Simulation summary

formula	space group	case	lab value	functional	remark	result
HfPt3S8	P-3m1	-	-	r2SCAN+rVV10	-	theoretical direct band gap 1.233 eV
CdSiP2	I-42d	+1% biaxial strain in the (100) plane	-	SevenNet-l3i5 (machine-learned potential)	-	E(ε) − E(0) 1.125 meV/atom; ⟨σ_∥⟩ (tension positive) 0.821 GPa
AlSb	F-43m	-	band gap 1.6 eV (300 K)	revPBE0	-	theoretical VBM–CBM gap 2.5 eV
Al4S2Te3Se	P1	-	-	DFT-PBEsol	-	average electron effective mass 0.38 m_0
MgZnGa	F-43m	-	-	RPA@r2SCAN	-	heat of formation 0.0 eV/atom
K2O (dipotassium monoxide)	Pnma	-	K2O (Fm-3m): density 2.3 g/cm³ (298 K)	DFT (r2SCAN)	-	D_calc 2.638 g cm⁻³; average nearest-neighbor distance ⟨d_NN⟩ 2.663 Å; lattice constant a 6.818 Å; unit-cell edge length b 4.291 Å; c-axis lattice parameter 8.108 Å; mean radius of the first coordination shell around the potassium site 2.726 Å
NbNiCuAl	F-43m	-	-	TPSS	-	cell volume per atom 14 Å³ per atom
CsCl-type InLa	-	-	-	HSE03	-	cell volume per atom 31 Å³ per atom
Sn3Pt2S8Se2	P3m1	-0.5% strain applied along the [11-20] axis	-	r2SCAN+rVV10+SOC	-	cell volume per atom 22 Å³ per atom
Sc2S	P-3m1	+3.6% strain applied along the [1-100] axis	-	DFT (r2SCAN)	-	lattice constant a 3.631 Å; c-axis lattice parameter 5.693 Å; D_calc 3.188 g cm⁻³; average nearest-neighbor distance ⟨d_NN⟩ 2.565 Å; shortest S nearest-neighbour distance 2.565 Å; distance from S to its farthest first-shell neighbor 2.584 Å
BaAu2P4	I4/mmm	-	BaAu2P4 (Fddd): volume 22.54 Å³/atom (293 K, diffraction)	hybrid DFT (HSE06)	-	cell volume per atom 22 Å³ per atom
MgGeSb2	I-42d	-	-	hybrid DFT (HSE06)	-	heat of formation -0.1 eV/atom
TiAs (titanium monoarsenide)	P-6m2	-	-	MACE-MPA-0 (machine-learned potential)	-	minimum optical phonon frequency ω_min at the Γ point (imaginary modes negative) 190.5 cm^-1
AgTlGeCl6	P312	-	-	r2SCAN+SOC	-	heat of formation -0.9 eV/atom
L12 TiRh3	-	+3% axial strain along [111] at fixed cross-section	-	DFT (r2SCAN)	-	minimum optical phonon frequency ω_min at the Γ point (imaginary modes negative) 140.3 cm^-1
SrGeF	R-3m	-	-	SOGGA11	doubtful: it relaxed to a cell whose proportions differ from the given one's by over 8%; without LO-TO splitting	top zone-centre optical mode 256 cm^-1